CoNi2B (Pnma) | DFT (r2SCAN) | crystallographic density D_x: 8.40 g cm⁻³ | decomposition energy (negative if stable): 55 meV atom⁻¹ | cohesive energy E_c: 5.22 eV/atom | density of states at the Fermi energy: 0.64 per eV per atom
Rb4Bi2Si2O7(CO3)2 (R-3) | r²SCAN+rVV10 | mean atomic volume: 15.8 Å³ per atom
NiAl2Se (R-3m), (0001) surface, no spin | DFT (r2SCAN) | surface energy: 0.05 J/m^2
monoclinic Cs2In2O5 (C2) | DFT (r2SCAN) | total magnetic moment per atom: 0.00 μB per atom
Ti3Au3C2 (R-3m) | DFT (r2SCAN) | shear modulus of elasticity: 73 GPa | modulus of elasticity in tension: 193 GPa
ScHf2IrGeAs (Pmmn), (001) surface, sites: 1 | RPA, on RPBE's structures | E_ads^RPA(CO): -0.55 eV
ST12 germanium, H interstitial defect | r²SCAN, against HSE06's band edges | donor level below the CBM: 0.06 eV | deepest defect level measured from the nearest band edge: 0.06 eV | acceptor ionization energy: 0.87 eV | formation energy of interstitial H⁺ with the Fermi level at the valence band maximum: 0.99 eV
monoclinic Sn9Ta7Ti11C12 (Cm) | DFT (r2SCAN) | calculated bandgap energy: 0.00 eV
BaTb2O4 (P21/m) | DFT (r2SCAN) | formation energy: -3.57 eV/atom
orthorhombic polonium dioxide (Pbca) | hybrid DFT (HSE06) | calculated E_g (direct): 3.61 eV
orthorhombic MoTaCsSe2S2 (Pmm2) | hybrid DFT (HSE06) | calculated bandgap energy: 1.75 eV
tetragonal Ir2LaSi2 (I4/mmm) | r²SCAN+rVV10 | formation energy: -1.12 eV/atom
orthorhombic Zn2N4 (Pna21) | DFT (r2SCAN) | total magnetic moment per atom: 0.00 μB per atom
rhombohedral AlGaO3 (R3c) | HSE06 with spin-orbit coupling | calculated bandgap energy: 5.88 eV [measured: AlGaO3 (alloy, R-3c): band gap = 6.45 eV (film, XPS energy-loss onset)]
L12 SnPt3 | DFT (r2SCAN) | crystallographic density D_x: 17.91 g cm⁻³ | decomposition energy (negative if stable): -48 meV atom⁻¹ | cohesive energy E_c: 5.44 eV/atom | density of states at the Fermi energy: 0.30 per eV per atom
NaHf4AlSb2N2 (P63/mmc) | r²SCAN+rVV10 | crystallographic density D_x: 9.68 g cm⁻³ | decomposition energy (negative if stable): 182 meV atom⁻¹ | cohesive energy E_c: 5.66 eV/atom | density of states at the Fermi energy: 0.36 per eV per atom
tetragonal AlOs4Nb2Sc (P4/mmm) | DFT (r2SCAN) | mean atomic volume: 15.5 Å³ per atom
rhombohedral Mo3Tl2O12(01-12) surface (R-3), on: cation | r²SCAN+U | E_ads(H2O) on a metal or metalloid ion: -1.10 eV | E_ads(NH3) on a metal or metalloid ion: -1.47 eV | adsorption energy difference (H2O minus NH3) at a metal or metalloid cation site: 0.37 eV
orthorhombic BaB4N5H (Pnma) | hybrid DFT (HSE06) | calculated E_g (direct): 3.74 eV
orthorhombic ThAl2CaO6 (Pmc21) | TASK | calculated E_g^dir − E_g (TASK): 0.02 eV
orthorhombic VCsB2O6 (Cmc21) | DFT (r2SCAN) | formation energy: -2.49 eV/atom
orthorhombic AlLi5Cs6As2Te2S2 (Pccm) | r²SCAN+rVV10 | crystallographic density D_x: 4.14 g cm⁻³ | decomposition energy (negative if stable): 50 meV atom⁻¹ | cohesive energy E_c: 3.02 eV/atom
cubic SnGa3Ag4Sc8(211) surface (Pm-3m) | DFT (r2SCAN) | surface energy: 1.37 J/m^2
trigonal W18CS35(10-12) surface (P3m1) | r²SCAN+rVV10 | surface energy: 1.08 J/m^2